Q: What does MACE-MPA-0 (machine-learned potential) give for Al5In2Sb7 (R3m) (remark: without LO-TO splitting)?
A: The maximum zone-center phonon frequency (no LO-TO splitting) is 286 cm⁻¹.

Q: What does optB88-vdW give for famatinite (Cu3SbS4) (+2.4% biaxial strain in the (100) plane) (remark: without LO-TO splitting)?
A: The maximum zone-center phonon frequency (no LO-TO splitting) is 282 cm⁻¹.
Experimentally, Cu3SbS4 (I-42m) has a highest zone-centre phonon of 340 cm⁻¹ (nanostructure, micro-Raman).

Q: What does PET-OMat-S (machine-learned potential) give for CdRbP (P63/mmc) (remark: without LO-TO splitting)?
A: The maximum zone-center phonon frequency (no LO-TO splitting) is 251 cm⁻¹.

Q: What does PBEsol give for CsIrS2 (P-3m1) (remark: without LO-TO splitting)?
A: The maximum zone-center phonon frequency (no LO-TO splitting) is 340 cm⁻¹.

Q: What does r2SCAN give for D022 Pd3Ta (+3.6% uniaxial strain along [100]) (remark: without LO-TO splitting)?
A: The maximum zone-center phonon frequency (no LO-TO splitting) is 208 cm⁻¹.

Q: What does PBEsol give for Al5Ag (C2/m) (remark: without LO-TO splitting)?
A: The maximum zone-center phonon frequency (no LO-TO splitting) is 302 cm⁻¹.

Task: estimate the PBEsol result for Pt5Hf (Cmmm) (remark: without LO-TO splitting).
Answer: maximum zone-center phonon frequency (no LO-TO splitting) 176 cm⁻¹

Q: What does LDA give for Bi2GaInS2 (Cm) (+3.38% shear strain between [001] and [010]) (remark: without LO-TO splitting)?
A: The maximum zone-center phonon frequency (no LO-TO splitting) is 287 cm⁻¹.

Task: estimate the PET-OMat-S (machine-learned potential) result for Pb7Si (P-43m) (remark: without LO-TO splitting).
Answer: maximum zone-center phonon frequency (no LO-TO splitting) 246 cm⁻¹

Task: estimate the r2SCAN+D3(BJ) result for NbTe2 (R3m) (remark: without LO-TO splitting).
Answer: maximum zone-center phonon frequency (no LO-TO splitting) 239 cm⁻¹
As measured, NbTe2 (monoclinic distorted 1T, C2/m) has a highest zone-centre phonon of 254.1 cm⁻¹ (Raman spectroscopy).

Task: estimate the rVV10 result for Ge2S2SeTe (P3m1) (remark: without LO-TO splitting).
Answer: maximum zone-center phonon frequency (no LO-TO splitting) 340 cm⁻¹

Task: estimate the PET-OMAD-S (machine-learned potential) result for B2CSe (I-42d) (remark: without LO-TO splitting).
Answer: maximum zone-center phonon frequency (no LO-TO splitting) 954 cm⁻¹

Task: estimate the GFN1-xTB (tight binding) result for VN (P-62m) (remark: without LO-TO splitting).
Answer: maximum zone-center phonon frequency (no LO-TO splitting) 550 cm⁻¹

Q: What does PBEsol give for Al2AsSb (P-4m2) (-2.4% biaxial strain in the (001) plane) (remark: without LO-TO splitting)?
A: The maximum zone-center phonon frequency (no LO-TO splitting) is 370 cm⁻¹.

Q: What does r2SCAN give for GaAlB2P4 (Amm2) (-2% biaxial strain in the (001) plane) (remark: without LO-TO splitting)?
A: The maximum zone-center phonon frequency (no LO-TO splitting) is 695 cm⁻¹.

Task: estimate the r2SCAN result for GaInSc2O6 (P-3m1) (remark: without LO-TO splitting).
Answer: maximum zone-center phonon frequency (no LO-TO splitting) 668 cm⁻¹